## AgPt$_5$ (space group P4/mmm, tetragonal)
r2SCAN results
formation energy: 0.01 eV per atom

## Al$_3$Co$_5$ (space group P4/mmm, tetragonal)
r2SCAN results
formation energy: -0.37 eV per atom

## pyrochlore Sn$_2$Dy$_2$O$_7$
HSE06 results
formation energy: -2.67 eV per atom
expt.: formation enthalpy = -3072 kJ/mol, or -2.894 eV/atom (drop solution calorimetry with the oxides' enthalpies)

## Cs3Sn2I7 (space group I4/mmm)
r²SCAN+rVV10 results
formation energy: -1.17 eV per atom

## Mg$_2$C$_3$ (space group C2/m, monoclinic)
r2SCAN results
formation energy: 0.11 eV per atom
expt.: Mg2C3 (Pnnm): formation enthalpy = 0.165 eV/atom (298 K)

## KTaO(P2O7) (space group P21/c)
r2SCAN results
formation energy: -2.63 eV per atom

## TaTe$_5$ (space group Cmcm, orthorhombic)
vdW-DF-cx results
formation energy: -0.15 eV per atom

## Pt5Cu2Ge (space group Pbam)
r2SCAN results
formation energy: -0.25 eV per atom

## SnZrS$_3$ (space group Pnma, orthorhombic)
HSE06+D3 results
formation energy: -1.27 eV per atom

## In$_3$Pd$_2$Mg (space group P$\bar{4}$m2, tetragonal)
r2SCAN results
formation energy: -0.48 eV per atom

## NbLi$_5$O$_5$ (space group C2/m, monoclinic)
r2SCAN results
formation energy: -2.45 eV per atom

## GaZnAsS (space group R3m, rhombohedral)
r2SCAN results
formation energy: -0.68 eV per atom

## CaCoTi(AsO4)3 (space group R3c)
r²SCAN+U results
formation energy: -1.96 eV per atom

## In$_4$Ag$_5$K$_2$ (space group Fmmm, orthorhombic)
r2SCAN results
formation energy: -0.10 eV per atom

## Ti$_5$La$_4$Si$_4$O$_{22}$ (space group C2/m, monoclinic)
HSE06 results
formation energy: -3.28 eV per atom

## Y$_2$Te$_4$O$_{11}$ (space group C2/c, monoclinic)
PBE0 results
formation energy: -1.86 eV per atom